r²SCAN gives tetragonal CrFeMgO4 (space group P4122, no. 91) a formation enthalpy of -2.37 eV atom⁻¹.

r²SCAN gives cubic ZnFe7 (space group Im-3m, no. 229) a formation enthalpy of 0.00 eV atom⁻¹.

r2SCAN0 predicts that NaCaAlF6 (space group P321) has a formation enthalpy of -3.93 eV atom⁻¹.

HSE gives Mg2TiO4 (space group Imma) a formation enthalpy of -2.99 eV atom⁻¹. Experimentally, Mg2TiO4 (alloy, Fd-3m) has a formation enthalpy of -2163 kJ/mol (298 K, quoted from thermochemical tables).

HSE predicts that KSbO2 (space group C2/c) has a formation enthalpy of -1.50 eV atom⁻¹.

r²SCAN gives monoclinic TaCsB2O6 (space group C2/m, no. 12) a formation enthalpy of -2.74 eV atom⁻¹.

r²SCAN predicts that cubic LuTl2LiF6 (space group Fm-3m, no. 225) has a formation enthalpy of -3.13 eV atom⁻¹.

r2SCAN+D4 predicts that monoclinic LiOH·4H2O (space group Cm, no. 8) has a formation enthalpy of -1.13 eV atom⁻¹.

GGA-PBE gives hexagonal Zn3Ni2La (space group P6/mmm, no. 191) a formation enthalpy of -0.36 eV atom⁻¹.

GGA-PBE gives orthorhombic SnYK (space group Pnma, no. 62) a formation enthalpy of -0.35 eV atom⁻¹.

r2SCAN+rVV10 gives orthorhombic lutetium(III) selenide (Lu2Se3) (space group Fddd, no. 70) a formation enthalpy of -2.10 eV atom⁻¹.

vdW-DF3-opt2 predicts that trigonal InGeSe3 (space group P-31m, no. 162) has a formation enthalpy of -0.38 eV atom⁻¹.

r2SCAN+rVV10 predicts that triclinic BeSbF5 (space group P1, no. 1) has a formation enthalpy of -2.92 eV atom⁻¹.

r²SCAN gives hexagonal TiZr5 (space group P-62m, no. 189) a formation enthalpy of 0.04 eV atom⁻¹.

r2SCAN+rVV10 gives Rb5Sc3Mo2S10 (space group C2/m) a formation enthalpy of -1.60 eV atom⁻¹.

r²SCAN gives tetragonal Al2AuSrSi (space group I4mm, no. 107) a formation enthalpy of -0.60 eV atom⁻¹.